Calculated properties

At the B1WC level, beta-krypton difluoride in P42/mnm (P = 4 GPa) shows a calculated band gap of 4.53 eV. At the DFT-HSE06 level, trigonal KInBiH in P3m1 shows a calculated band gap of 0.49 eV. At the HSEsol+SOC level, rhombohedral ordered Mo1.5W1.5Si in R32 (+2% biaxial strain parallel to (0001)) shows a calculated band gap of 0.00 eV. According to DD-RSH-CAM, trigonal WSSe in P3m1 (P3m1 chemical order, 20% hetero-pairs) has a calculated band gap of 1.36 eV. Experimentally, WSSe (R3m) has an optical gap of 1.84 eV (film, 1 layer, photoluminescence band centre).